DFT results

Formula, Space group, System, Method, Remark, Electron affinity χ [eV], observed
SnGe, P63mc, "(11-20) surface, 4.3 Å film, hydrogen-capped", PBEsol, -, 2.96, -
BrH₄N, P4̄3m, "(110) slab, 5.6 Å thick film", r²SCAN, -, 1.49, -
ordered WS₁.₅Te₀.₅, Pmc2₁, "ultrathin sheet, 2-layer-thick film", vdW-DF-C09, doubtful, 3.41, -
BrGaS, Pmmn, "ultrathin sheet, 1L nanosheet", LDA, -, 5.25, -
alpha-cristobalite SiO2, P41212, "(100) surface, 4.9 Å film", PBE, -, 2.93, SiO2 (phase not stated): electron affinity = 0.9 eV
CoO₆ReSr₂, I4/m, "(100) slab, 11.2 Å thick film", PBE, not the ground state; doubtful, 4.02, -
AlGaInP₃, Imm2, "(010) slab, 8.0 Å thick film", PBE, -, 4.09, -
ordered MoS₁.₅Se₀.₅, Cm, "ultrathin sheet, 1L nanosheet", PBE+D3(BJ), doubtful, 4.22, -
BrPSbTl, R3m, "(112̄0) slab, 7.9 Å thick film", LDA, -, 3.43, -
BaCaGa4P4, P-3m1, "(11-20) surface, 3.9 Å film", PBE, -, 2.61, -
Ge₅Sn, I4̄m2, "(100) slab, 4.1 Å layer with hydrogen surface passivation", PBEsol, -, 3.44, -
YAlO3, R-3c, "(11-20) surface, 8.0 Å film", HSE06@PBE, -, 2.17, -
CuPt-ordered In₀.₅Ga₀.₅Sb, R3m, "(112̄0) slab, 4.4 Å thick film", PBE+D3(BJ), -, 3.77, -
ordered MoS₁.₅Te₀.₅, Cm, "ultrathin sheet, 1L nanosheet", LDA, doubtful, 4.86, -
MgO, Fm-3m, "(110) surface, 10.4 Å film", LDA, -, 2.96, "MgO (rocksalt, Fm-3m): electron affinity = 0.85 eV (300 K)"
InGaPSb, P3m1, "(11-20) surface, 8.5 Å film", r²SCAN, -, 3.89, -
ferroelectric LiNbO3, R3c, "(11-20) surface, 10.3 Å film", PBEsol, -, 3.87, LiNbO3 (R3c): electron affinity = 1.5 eV
Sb₂SeTe₂, R3m, "ultrathin sheet, 2-layer-thick film", LDA, doubtful, 5.06, -
wurtzite AsGa, P6₃mc, "(101̄0) slab, 6.9 Å thick film", PBEsol, -, 3.93, AsGa (F-43m): electron affinity = 4.07 eV (p-type)
α-PbO2-type GeO₂, -, "(100) slab, 8.6 Å thick film", LAK, -, 6.23, -
Ge₂Sc₂Se₅, P3̄m1, "ultrathin sheet, 1L nanosheet", HSE06, -, 4.73, -
β-Ga₂O₃, C2/m, "(100) slab, 6.0 Å thick film", WC, -, 5.09, "electron affinity = 4 eV (single crystal, (100) face, photoemission spectroscopy)"
SSb₂SeTe, -, ultrathin sheet, PBE, doubtful, 4.55, -
As₂BGa₂Sb, P3m1, "(112̄0) slab, 3.9 Å thick film", r²SCAN+D3(BJ)-ATM, -, 3.81, -